DFT results

MnCrO4 (manganese(II) chromate) (#14) | PBE+U | maximum magnetic moment on an individual atom: 2.82 μ_B | magnetization: 1.00 T | abs(P(E_F)): 100 % | E(lowest non-FM order) − E(FM): 31 meV per magnetic atom [experiment: Mn0.5Cr0.5O2 (alloy, orthorhombically distorted rutile, CaCl2 type, Pnnm): saturation moment per atom 0.107 μB]
C40 vanadium disilicide (#180) | DFT (r2SCAN) | maximum magnetic moment on an individual atom: 0.18 μ_B | magnetization: 0.06 T | abs(P(E_F)): 16 % | E(lowest non-FM order) − E(FM): 1 meV per magnetic atom
NaMoO2 (C2/m) | DFT (r2SCAN) | maximum magnetic moment on an individual atom: 1.47 μ_B | magnetization: 0.00 T | E(lowest non-FM order) − E(FM): -52 meV per magnetic atom
NaFeS2 (R-3m) | r2SCAN+rVV10 | maximum magnetic moment on an individual atom: 3.78 μ_B | magnetization: 0.00 T | E(lowest non-FM order) − E(FM): -96 meV per magnetic atom
NaNi2O4 (#10) | DFT (r2SCAN) (remark: the magnetic order is undecided) | maximum magnetic moment on an individual atom: 0.83 μ_B | magnetization: 0.15 T | E(lowest non-FM order) − E(FM): 0.0 meV per magnetic atom
U2Ni3Si (#194) | DFT (r2SCAN) | maximum magnetic moment on an individual atom: 1.50 μ_B | magnetization: 0.00 T | abs(P(E_F)): 0.0 % | E(lowest non-FM order) − E(FM): -16 meV per magnetic atom
Mn2SeS (I-42d) | hybrid DFT (HSE06) | maximum magnetic moment on an individual atom: 4.31 μ_B | magnetization: 0.00 T | E(lowest non-FM order) − E(FM): -102 meV per magnetic atom
EuPt2Cd2 (I4/mmm) | DFT (r2SCAN) | maximum magnetic moment on an individual atom: 6.77 μ_B | magnetization: 0.74 T | abs(P(E_F)): 45 % | E(lowest non-FM order) − E(FM): 2 meV per magnetic atom
K2MoCl6 (potassium hexachloromolybdate(IV)) (#87) | r2SCAN+U+rVV10 | maximum magnetic moment on an individual atom: 1.44 μ_B | magnetization: 0.00 T | E(lowest non-FM order) − E(FM): -3 meV per magnetic atom
CaIrNbO6 (#4) | r2SCAN+rVV10 | maximum magnetic moment on an individual atom: 0.79 μ_B | magnetization: 0.21 T | abs(P(E_F)): 98 % | E(lowest non-FM order) − E(FM): 45 meV per magnetic atom
ScMn6GaPb5 (Pmm2) | DFT (r2SCAN) | maximum magnetic moment on an individual atom: 4.07 μ_B | magnetization: 0.03 T | abs(P(E_F)): 4 %
perovskite-type CeRh3B | DFT (r2SCAN) | maximum magnetic moment on an individual atom: 0.30 μ_B | magnetization: 0.03 T | abs(P(E_F)): 87 % | E(lowest non-FM order) − E(FM): 3 meV per magnetic atom
Gd2CSe (#166) | DFT (r2SCAN) | maximum magnetic moment on an individual atom: 6.96 μ_B | magnetization: 0.00 T | abs(P(E_F)): 0.0 % | E(lowest non-FM order) − E(FM): -2 meV per magnetic atom
CuMn2F6 (#9) | r2SCAN+U (remark: the magnetic order is undecided) | maximum magnetic moment on an individual atom: 4.27 μ_B | magnetization: 0.00 T | E(lowest non-FM order) − E(FM): -32.7 meV per magnetic atom
KAuBi (#194) | DFT (r2SCAN) | maximum magnetic moment on an individual atom: 0.11 μ_B | magnetization: 0.04 T | abs(P(E_F)): 51 % | E(lowest non-FM order) − E(FM): 20 meV per magnetic atom
KTi(SO4)2 (C2/m) | r2SCAN+U (remark: the magnetic order is undecided) | maximum magnetic moment on an individual atom: 0.73 μ_B | magnetization: 0.00 T | E(lowest non-FM order) − E(FM): 0.0 meV per magnetic atom
Li2NiMn3O8 (#166) | DFT (r2SCAN) | maximum magnetic moment on an individual atom: 2.52 μ_B | magnetization: 0.60 T | E(lowest non-FM order) − E(FM): -42 meV per magnetic atom [experiment: LiNi0.5Mn1.5O4 (cation-ordered cubic spinel, P4332): ordered moment 2.8 μB (for Mn, 5 K, neutron powder diffraction), saturation moment per atom 0.4571 μB (powder, 2 K, VSM magnetization isotherm)]
Th5Mn2Fe4Si6 (I4mm) | DFT (r2SCAN) | maximum magnetic moment on an individual atom: 3.42 μ_B | magnetization: 0.00 T | abs(P(E_F)): 0.0 % | E(lowest non-FM order) − E(FM): -56 meV per magnetic atom
Fe3CoBe2 (#42) | DFT (r2SCAN) | maximum magnetic moment on an individual atom: 2.75 μ_B | magnetization: 1.73 T | abs(P(E_F)): 26 % | E(lowest non-FM order) − E(FM): 160 meV per magnetic atom
Ta6Fe7 (R-3m) | DFT (PBE) | maximum magnetic moment on an individual atom: 1.46 μ_B | magnetization: 0.56 T | abs(P(E_F)): 18 % | E(lowest non-FM order) − E(FM): 8 meV per magnetic atom
Mn7O12 (#12) | r2SCAN+U | maximum magnetic moment on an individual atom: 4.16 μ_B | magnetization: 0.00 T | E(lowest non-FM order) − E(FM): -10 meV per magnetic atom
GdTl (#123) | DFT (r2SCAN) | maximum magnetic moment on an individual atom: 7.45 μ_B | magnetization: 0.00 T | abs(P(E_F)): 0.0 % | E(lowest non-FM order) − E(FM): -37 meV per magnetic atom
CuMnF6 (#2) | DFT (r2SCAN) | maximum magnetic moment on an individual atom: 2.43 μ_B | magnetization: 0.25 T
Fe2Se3 (ferric selenide) (#63) | DFT (r2SCAN) | maximum magnetic moment on an individual atom: 3.12 μ_B | magnetization: 0.00 T | E(lowest non-FM order) − E(FM): -449 meV per magnetic atom
Mn3Si2O5(OH)4 (P31m) | DFT (PBE) | maximum magnetic moment on an individual atom: 4.07 μ_B | magnetization: 0.30 T | E(lowest non-FM order) − E(FM): -66 meV per magnetic atom
Cu2MgMn3O8 (#166) | DFT (PBE) | maximum magnetic moment on an individual atom: 2.46 μ_B | magnetization: 0.00 T | E(lowest non-FM order) − E(FM): -1.4 meV per magnetic atom [experiment: CuMg0.5Mn1.5O4 (alloy, spinel, Fd-3m): saturation moment per atom 0.399 μB (4.2 K, treated at 900 C in O2, furnace cooled)]
GdBiFe2O6 (#26) | r2SCAN+U | maximum magnetic moment on an individual atom: 6.86 μ_B | magnetization: 0.00 T | E(lowest non-FM order) − E(FM): -138 meV per magnetic atom
NpON (P4/nmm) | DFT (r2SCAN) | maximum magnetic moment on an individual atom: 2.04 μ_B | abs(P(E_F)): 100 %
Rb2CuF5 (P4/mmm) | hybrid DFT (HSE06) | maximum magnetic moment on an individual atom: 1.27 μ_B | magnetization: 0.00 T | E(lowest non-FM order) − E(FM): -105 meV per magnetic atom
LaNi4RhH6 (P3m1) | DFT (r2SCAN) (remark: the magnetic order is undecided) | maximum magnetic moment on an individual atom: 0.18 μ_B | magnetization: 0.05 T | abs(P(E_F)): 5 % | E(lowest non-FM order) − E(FM): 1 meV per magnetic atom
RbTi(SO4)2 (#12) | DFT (r2SCAN) | maximum magnetic moment on an individual atom: 0.72 μ_B | magnetization: 0.06 T | E(lowest non-FM order) − E(FM): 2 meV per magnetic atom
CdI2-type vanadium dibromide (#164) | r2SCAN+U | maximum magnetic moment on an individual atom: 2.59 μ_B | magnetization: 0.00 T | E(lowest non-FM order) − E(FM): -13 meV per magnetic atom